DFT results

Within rev-vdW-DF2, a 2D slab of CdPbO₂ (cadmium lead oxide) is found to have a hole effective mass (harmonic mean over directions) of 0.629 m_e.
Within HSE06@PBE, Ga2SeS [P63mc] (+0.75% biaxial strain in the (0001) plane) is found to have a calculated minimum vertical band gap of 1.806 eV.
CrTi₂TaC₄ (chromium titanium tantalum carbide) [Cmmm] (ε_[001] = -1%, uniaxial) was studied in PBE, where its magnetization M equals 0.00 μ_B/atom.
ordered Ge₀.₅Si₀.₅O₂ [Cmmm] was studied in LDA (VWN), where its calculated Eg equals 3.03 eV.
Within PBE, LiI (lithium iodide) [P6₃/mmc] is found to have an average volume per atom of 27.1 Å³/atom. Experimentally, LiI (Fm-3m) has a volume of 27.00 Å³/atom (diffraction).
RuRh₃Co₂ intermetallic [C2/m] (ε_biax = +2.4% in the (001) plane) was studied in SevenNet-l3i5 (machine-learned potential), where its strain energy equals 18.37 meV per atom and its mean in-plane stress σ∥ (positive = tensile) equals 8.612 GPa.
Fe₄Co₃Pd intermetallic [Im-3m] (ε_[111] = +3%, uniaxial) was studied in PBEsol, where its D(E) averaged from about 0.2 eV below to about 0.2 eV above EF equals 1.026 states/eV per atom, its DOS spin polarization near EF equals -73.02 % and its largest on-site spin moment equals 2.685 μ_B.
Within PBE, SnSi4C5 [P3m1] (+1.5% biaxial strain in the (11-20) plane) is found to have a lowest q = 0 optical phonon frequency ν_opt (minus sign if imaginary) of 102.0 cm^-1.
ordered Ga₀.₅Al₀.₅N [P3m1] (ε_[0001] = -2.25%, uniaxial) was studied in PBE, where its average volume per atom equals 11.1 Å³/atom.
Ca₂CdGe (calcium cadmium germanide) [Fmmm] (ε = +2% along [001], all other strain components zero) was studied in PBE, where its calculated Eg equals 0.00 eV.
V6AlP [Pm-3] was studied in PBEsol, where its D(E) averaged from about 0.2 eV below to about 0.2 eV above EF equals 1.357 states/eV per atom.
Within PET-OMat-S (machine-learned potential), Zr₂CoCuSn₂ intermetallic [P3m1] is found to have an average volume per atom of 18.9 Å³/atom.
A 2D slab of GeSe (biaxially strained in plane by -0.8%) was studied in PBEsol, where its strain energy equals 1.316 meV per atom and its average in-plane stress (tensile positive) equals -0.604 N/m.
ordered Hf₀.₂₅Zr₀.₇₅O₂ [P-4m2] (ε_[001] = -0.8%, uniaxial) was studied in PBE, where its strain energy equals 0.654 meV per atom and its applied uniaxial stress (σ > 0 for tension) equals -2.109 GPa.
cubic perovskite BaTiO₃ (ε_biax = +1.6% in the (001) plane) was studied in GW (G0W0@PBE), where its calculated minimum vertical band gap equals 3.066 eV. In the lab, unstrained BaTiO3 (Pm-3m) shows a band gap of 3.41 eV (thermal gap from high-temperature equilibrium conductivity (above 600 C), conductivity minimum vs PO2).
YGe₂SbTe₅ [P3m1] was studied in rVV10, where its hole effective mass (harmonic mean over directions) equals 0.233 m_e.